Computed values

Calculations on AuCuNiSn (Pmm2) with PBEsol yield a formation energy from the elements of -0.06 eV per atom.
Calculations on ScB5P6 (Amm2) with PBE+D3(BJ) yield a formation energy from the elements of 0.18 eV per atom.
Calculations on Sr2PbMnO6 (P-3m1) with PBEsol (remark: not the ground state) yield a formation energy from the elements of -1.92 eV per atom.
Calculations on PbRu2SnO6 (P4/mmm) with r²SCAN yield a formation energy from the elements of -1.02 eV per atom.
With LAK, we obtain for Ta2W2TiC5 (I4/mmm) (remark: doubtful: it includes the strain energy of another functional's geometry) a formation energy from the elements of -0.36 eV per atom.
With PBE, we obtain for δ-TiH2 (Fm-3m) a formation energy from the elements of -0.49 eV per atom. In the lab, it shows a formation enthalpy of -144.4 kJ/mol, or -0.4987 eV/atom (powder, experimental value quoted from a compilation).
Calculations on CoAg (P2/m) with LDA (remark: doubtful: it includes the strain energy of another functional's geometry) yield a formation energy from the elements of 0.45 eV per atom.
With MACE-MPA-0 (machine-learned potential), we obtain for MgSn5O6 (P3m1) (remark: doubtful: it relaxed to a cell whose proportions differ from the given one's by over 8%) a formation energy from the elements of -1.38 eV per atom.